Simulation summary

Within WC, LiCaGa (P-6m2, No. 187) is found to have a ΔHf of -0.30 eV per atom.

Zn2InAl3O8 (R-3m) was studied in DFT-PBEsol, where its ΔHf equals -2.40 eV per atom.

Within DFT-r2SCAN, GdGa3B3 (R3m, No. 160) (remark: doubtful: it includes the strain energy of another functional's geometry) is found to have a ΔHf of 0.14 eV per atom.

SrCdS2O8 (Amm2, No. 38) was studied in PBEsol+D3(BJ), where its ΔHf equals -1.88 eV per atom.

SrFe2Si9 (C2/c, No. 15) was studied in DFT-PBE, where its ΔHf equals -0.18 eV per atom.

As measured, NiO (R-3m) has a formation enthalpy of -239.7 kJ/mol (powder, 298 K, experimental value from Kubaschewski's thermochemical tables). Within DFT (LDA), NiO (nickel oxide) (R-3m, No. 166) is found to have a ΔHf of -0.80 eV per atom.

NaAuF4 (sodium tetrafluoroaurate) (I4/mcm, No. 140) was studied in DFT-PBE, where its ΔHf equals -1.72 eV per atom.

Within MACE-MPA-0 (machine-learned potential), CaAu2ZrSe4 (I-4m2, No. 119) is found to have a ΔHf of -0.81 eV per atom.

Within PET-OMAD-S (machine-learned potential), SnPtSSe3 (P3m1) (remark: doubtful: it includes the strain energy of another functional's geometry) is found to have a ΔHf of -0.40 eV per atom.

LaScO3 (lanthanum scandate) (P3m1, No. 156) was studied in SCAN (remark: doubtful: it includes the strain energy of another functional's geometry), where its ΔHf equals -3.67 eV per atom.

Hf2ZrCN2 (Imm2, No. 44) was studied in DFT-PBEsol (remark: doubtful: it includes the strain energy of another functional's geometry), where its ΔHf equals -1.68 eV per atom.

Within DFT (LDA), Sc2Ge2S5 (P-3m1, No. 164) is found to have a ΔHf of -1.25 eV per atom.